Computed values

Ba2La2ThSb3S2 (space group I4/mmm) was studied in r2SCAN+rVV10, where its density ρ equals 6.06 g/cm3, its energy of cohesion equals 5.17 eV per atom and its electronic DOS g(EF) equals 0.267 per eV per atom.

monoclinic La2Cd2PdO7 (space group No. 5) was studied in r²SCAN, where its density ρ equals 7.40 g/cm3, its decomposition energy ΔEd (compound minus competing phases) equals 101 meV per atom and its energy of cohesion equals 4.87 eV per atom.

trigonal Rb2Nb7O18 (space group No. 164) was studied in r²SCAN, where its maximum local moment m_max equals 0.17 μ_B, its saturation magnetization equals 0.00 T, its absolute DOS spin polarization at EF equals 0.00 % and its energetic preference for ferromagnetism over the lowest-lying alternative ordering equals -8.5 meV per magnetic atom.

NaLiSiB3 (space group P-3m1) was studied in r²SCAN, where its elongation of the Wulff shape equals 1, its degree of flatness of the equilibrium particle shape equals 3.67, its fraction of the Wulff shape covered by the predominant {hkl} family equals 60 %, its average surface energy γ_avg of the Wulff particle equals 0.61 J m⁻², its energy of formation of a 5 nm nanocrystal equals -0.004 eV per atom and its Wulff shape sphericity Ψ equals 0.71.

monoclinic Cu2Ni2TeO6 (space group No. 12) was studied in r2SCAN+U, where its magnetic moment equals 0.00 μB per atom.

monoclinic Cs2Cu4ScReTe4Se4 (space group No. 5) was studied in r²SCAN, where its V/N equals 33.2 Å³ per atom.

Within derived from HSE06, and from the study of self-trapping (r2SCAN, with the carrier's self-interaction removed), K3Na(SeO4)2 (space group C2/c) is found to have a calculated band-gap energy reduced by the depth of the small hole polaron level of 3.53 eV.

trigonal ZnSe (space group No. 164) (wavelength: 589) was studied in HSE06 with independent particles, at long wavelengths, where its zero-frequency refractive index n(0) from HSE06 bands in the IPA equals 2.04 and its Δn(ω→0) (IPA on HSE06 bands) equals 0.086. Experimentally, ZnSe (F-43m) has a refractive index of 2.4 (infrared).

Within r²SCAN, monoclinic LaTaO4 (space group No. 4) is found to have a V/N of 13.7 Å³ per atom. As measured, LaTaO4 (Cmc21) has a volume of 13.61 Å³/atom (diffraction).

ZrMnNi4 (space group F-43m) was studied in r²SCAN, where its transport spin polarization (negative if minority spins dominate) equals -2 %, its min. plasma freq. over all directions equals 3.25 eV, its largest principal value of the plasma frequency tensor equals 3.25 eV, its electron mean free path–resistivity product λρ_0 equals 15.5 10⁻¹⁶ Ω m², its resistivity–mean free path product along the most favorable axis equals 15.5 10⁻¹⁶ Ω m² and its highest ρλ among the transport axes equals 15.5 10⁻¹⁶ Ω m².

Within r²SCAN, tetragonal NbMn6FeAs2 (space group No. 99) is found to have a density ρ of 7.18 g/cm3, a decomposition energy ΔEd (compound minus competing phases) of 57 meV per atom, an energy of cohesion of 3.83 eV per atom and an electronic DOS g(EF) of 0.57 per eV per atom.

ZnMnAs2O7 (space group P21/c) was studied in r2SCAN+U, where its magnetic moment equals 0.00 μB per atom.

Within r2SCAN+rVV10, tetragonal K8Hg2In5VTe16 (space group No. 119) is found to have a magnetic moment of 0.00 μB per atom.

rhombohedral GaTi21O11 (space group No. 160) was studied in r²SCAN, where its density ρ equals 5.17 g/cm3, its decomposition energy ΔEd (compound minus competing phases) equals 50 meV per atom, its energy of cohesion equals 5.97 eV per atom and its electronic DOS g(EF) equals 0.30 per eV per atom.

Within r²SCAN, the (102) surface of PdSn2 (space group I41/acd) is found to have an E_vac − EF of 4.43 eV.

Within r2SCAN+rVV10, monoclinic Bi2Mg3O6(OH)4 (space group No. 8) is found to have a density ρ of 5.31 g/cm3, a decomposition energy ΔEd (compound minus competing phases) of 68 meV per atom and an energy of cohesion of 4.18 eV per atom.